Calculated properties

Calculations on a thin (010)-oriented layer of ordered Hf0.5Zr0.5O2 (thickness ≈ 10 Å, indices referred to the ordered cell) with DFT (r2SCAN) yield an ionisation energy of 7.38 eV.

Calculations on the (101) surface of Ca4SiGe [P4/mmm] (12.3 Å film) with PBE0@PBE yield an ionisation energy of 3.44 eV.

Calculations on a sheet of Sn2SSe3 [Pc] (2 layers) with rev-vdW-DF2 (remark: doubtful) yield an ionisation energy of 6.17 eV.

Calculations on a 2D slab of 3R-MoS2 (1-layer slab) with HSE06@PBE yield an ionisation energy of 6.07 eV. Experimentally, MoS2 (2H monolayer, P63/mmc) has an ionisation energy of 6.02 eV (monolayer, UPS).